AgBa2TeO6 [I4/m]
functional: r2SCAN
ΔHf: -1.90 eV/atom

Y3N2(01-15) surface [R-3m]
functional: r2SCAN+rVV10
work function Φ: 2.65 eV

tetragonal WMgSr2O6, gap: HSE06, wavelength: 532, thickness: 500
functional: r2SCAN
calculated Kane energy EP of the lowest direct interband transition: 0.00 eV

LiVO(PO4)·2H2O [Cmce]
functional: r2SCAN+U
ΔHf: -1.93 eV/atom

Bi4Y5Se [R-3m]
functional: r2SCAN+rVV10
ratio of the second-largest to the largest principal plasma energy: 1
solar absorptance of a flat surface: 60 %
light transmittance τv of a layer of thickness 10 nm under daylight illumination: 34 %
−Re(ε)/Im(ε) at a wavelength of 633 nm: 0.00
reflectance R at λ = 633 nm: 39 %
reflectance difference between polarizations at 633 nm: 4 points

SnFeCu2S4 [I-42m]
functional: r2SCAN
cell volume per atom: 19.7 Å3/atom
expt.: volume = 19.91 Å³/atom (diffraction)

TlAgSe2O8(112) surface [C2/m]
functional: r2SCAN
surface energy γ: 0.32 J m⁻²

RbSrCO3F [P-6m2]
functional: optB86b-vdW
ΔHf: -2.56 eV/atom

Li4Sm3Ge4 [Immm]
functional: r2SCAN
lowest principal resistivity ρ_min at 300 K (phonon scattering only): 26.02 μΩ-cm

rutile SnO2
functional: r2SCAN with independent particles and HSE06's gap, where absorption reaches 1 per μm
remark: 0.78 eV above the gap
E(α = 1 μm⁻¹): 3.63 eV

CrSiS3 [R-3]
functional: r2SCAN+rVV10
net magnetization: 0.00 μB per atom

HfSb2(111) surface [P4/nmm]
functional: r2SCAN+rVV10
work function Φ: 4.56 eV